Calculated properties

According to GLLB-SC, ZnSnSSe (P63mc, hexagonal) (under biaxial strain of -1% in the (0001) plane) has a mean electron effective mass of 0.47 m_e. According to DFT (PBEsol), WCrNi (Imma, orthorhombic) (under biaxial strain of -2% in the (010) plane) has a volume of 12.0 Å³/atom. According to DFT (PBEsol), TaNi7 (P-6m2, hexagonal) has a formation energy of -0.15 eV/atom. At the r2SCAN+rVV10 level, MnN2Se2 (P-3m1, trigonal) (under biaxial strain of -1.5% in the (0001) plane) shows a volume of 20.9 Å³/atom. According to DFT (PBEsol), KSrCO3F (P-6m2, hexagonal) (under biaxial strain of -2% in the (0001) plane) has a volume of 15.4 Å³/atom. Measurements on unstrained KSrCO3F (P-6m2) find a volume of 16.07 Å³/atom (293 K, diffraction). According to DFT-LDA, B13P2 (R-3m, rhombohedral) has a density of states within about 0.4 eV of the Fermi level of 0.207 states/eV per atom. According to DFT (PBEsol), NaGaTe2 (P-4m2, tetragonal) (under biaxial strain of +0.5% in the (001) plane) has a volume of 33.9 Å³/atom. According to rVV10, Hf2SnV2Se10 (P-3m1) has a net magnetic moment of 0.15 μB/atom. At the DFT (PBEsol) level, Gd3S2F4 (I4/mmm) (-1.5% uniaxial strain along [001]) shows a net magnetic moment of 2.26 μB/atom. According to DFT (PBEsol), Rb2ZnGeSe4 (P4/nbm, tetragonal) has a formation energy of -0.78 eV/atom. At the MEAM (force field) level, Mn2Co2Ni5 (C2/m, monoclinic) (remark: without LO-TO splitting) shows a highest zone-center phonon frequency of 294 cm-1. According to CAM-B3LYP, PbSnTeSe (Pmm2, orthorhombic) (uniaxial strain ε = -0.5% along [100]) (remark: doubtful) has a calculated band gap of 2.78 eV.